[optB88-vdW] GaAl2N3 (space group Imm2) (remark: doubtful): electron band mass = 0.38 m₀
[r2SCAN+D3(BJ)] Ge3Cl8 (space group F-43c), under 2 GPa pressure: electron band mass = 1.13 m₀
[LDA (VWN)] KCoO2 (space group P63/mmc): electron band mass = 1.43 m₀
[DFT-LDA] KLiCdSe2 (space group C2/m): electron band mass = 0.19 m₀
[GGA-PBEsol] SrTlO6Cl (space group P312): electron band mass = 0.44 m₀
[HSE] BaSr2S3 (space group C2/m) (remark: doubtful): electron band mass = 0.42 m₀
[DFT-LDA] CaCdPH (space group P63mc), +2% biaxial strain in the (0001) plane: electron band mass = 0.16 m₀
[r²SCAN] Rb2Sb2OSe3 (space group P1) (remark: doubtful): electron band mass = 0.91 m₀
[AM05] Mg2AgGaTe3Se (space group Cc): electron band mass = 0.11 m₀
[TASK] CH3Cl (space group P21/c) (remark: doubtful: the cells may differ in a second way, such as a distortion that only some of them made, so their differences needn't come from the stated change): electron band mass = 1.66 m₀
[rev-vdW-DF2] SnH2F2 (space group C2/c), under 4 GPa pressure (remark: doubtful): electron band mass = 0.84 m₀
[rVV10] C10H10Cl2CdN6O2 (space group P-1), under biaxial strain of -1.2% in the (001) plane (remark: doubtful): electron band mass = 4.60 m₀
[EV93] C16H8N2 (space group P-1), at 3 GPa: electron band mass = 1.87 m₀
[GGA-PBEsol] SrCaSnGeSe4 (space group P-1) (remark: doubtful: it relaxed to a cell whose proportions differ from the given one's by over 8%): electron band mass = 0.41 m₀
[LDA (VWN)] Bi2O2Se (space group I4/mmm), +2.25% shear strain between [001] and [100]: electron band mass = 0.16 m₀; vs lab value: unstrained Bi2O2Se (I4/mmm): electron mass 0.13 m_e (in the basal plane, Shubnikov-de Haas oscillations)
[GGA-PBEsol] Sc3GaSe3S3 (space group R3): electron band mass = 0.89 m₀